According to PET-MAD-S 1.6 (machine-learned potential), Ag2AuIn (Pmmm, #47) has a mean atomic volume of 18.5 A^3/atom.
At the PET-OMAD-S+D3(BJ) (machine-learned potential) level, CuGaHg2STe3 (Cm, #8) (+1.2% biaxial strain in the (001) plane) shows a mean atomic volume of 27.2 A^3/atom.
According to PET-MAD-S 1.6 (machine-learned potential), InHF2 (C2/m) has a mean atomic volume of 18.7 A^3/atom.
At the DFT-PBEsol level, CdPb5Se6 (C2/m, #12) shows a mean atomic volume of 27.4 A^3/atom.
According to DFT-PBEsol, HfMgPtZn (F-43m, #216) (-1.5% biaxial strain in the (001) plane) has a mean atomic volume of 16.5 A^3/atom.
According to DFT-r2SCAN, N4Ru3W (Cmm2, #35) has a mean atomic volume of 11.5 A^3/atom.
According to DFT-PBEsol, CdMgTe2 (R3m, #160) (-1% uniaxial strain along [0001]) has a mean atomic volume of 33.7 A^3/atom.
In experiments on In (I4/mmm), the volume is 26.02 Å³/atom (diffraction). According to SevenNet-l3i5 (machine-learned potential), hcp indium (P6_3/mmc, #194) (remark: doubtful: it relaxed to a cell whose proportions differ from the given one's by over 8%) has a mean atomic volume of 27.8 A^3/atom.